Calculated properties

Crystal & Space group & System & Functional & Result & measured \\
\hline
LaCu$_5$ & No. 216 & - & optB86b-vdW & density of states within about 0.2 eV of the Fermi level 0.508 states/eV per atom & - \\
4H-SiC & P63mc & +0.5% biaxial strain in the (10-10) plane & DFT-PBEsol & volume 10.5 Å³ per atom & unstrained SiC (R3m): volume 10.36 Å³/atom (diffraction) \\